Calculated properties

| crystal | symmetry | theory | ΔEf [eV atom⁻¹] | experimental value |
|---|---|---|---|---|
| Au2Hf3Zr4N6 | No. 107 | r2SCAN meta-GGA | -1.5 | - |
| TaNiPd4Au4 | No. 65 | DFT (PBEsol) | -0.3 | - |
| Zr3V2Si3C | No. 193 | r2SCAN meta-GGA | -0.9 | - |
| Sr2AgAsI2 | No. 194 | r2SCAN+rVV10 | -1.4 | - |
| SrO | P63/mmc | HSE06 hybrid DFT | -2.7 | SrO (Fm-3m): formation enthalpy = -592 kJ/mol (298 K, Kubaschewski thermochemical tables) |
| W2FeGe6 | No. 71 | r2SCAN meta-GGA | 0.2 | - |
| TiGe | No. 141 | r2SCAN meta-GGA | -0.6 | - |
| PbTiI6 | No. 164 | r2SCAN meta-GGA | -0.8 | - |